DFT results

Q: What does r2SCAN meta-GGA give for AlIn$_6$As$_7$ in R3m?
A: The formation energy from the elements is -0.41 eV per atom.

Task: estimate the r2SCAN meta-GGA result for IrMoV$_2$ in Fm-3m (remark: without LO-TO splitting).
Answer: ω$_{max}$(Γ) 230 cm^-1

Task: estimate the PET-OMat-S (machine-learned potential) result for defect chalcopyrite manganese selenogallate.
Answer: formation energy from the elements -0.56 eV per atom

Task: estimate the r²SCAN+SOC result for YMoC2 in P63/mmc.
Answer: atomic volume 12.5 A^3/atom

Task: estimate the HSE06 hybrid DFT result for Ti2O3 in Immm.
Answer: calculated electronic band gap 0.00 eV
When Ti2O3 (corundum, R-3c) is measured, the band gap is 0.2 eV (optical conductivity).

Task: estimate the DFT (PBEsol) result for FeNb$_{11}$ in Immm.
Answer: N(E) within ~0.4 eV of E$_F$ 1.129 states/eV per atom, Voigt–Reuss–Hill shear modulus 36.13 GPa, Hill Young's modulus E$_H$ 101.9 GPa, Poisson's ratio (Voigt–Reuss–Hill average) 0.410, polycrystalline longitudinal elastic wave velocity v$_l$ 5.175 km/s and aggregate shear-wave velocity V$_S$ 2.020 km/s

Task: estimate the optB88-vdW result for AgTi$_3$Mg$_2$ in P4/mmm (remark: doubtful: it relaxed to a cell whose proportions differ from the given one's by over 8%).
Answer: atomic volume 18.2 A^3/atom

Q: What does optPBE-vdW give for AlGa$_2$As$_2$P in Cm?
A: The formation energy from the elements is -0.43 eV per atom.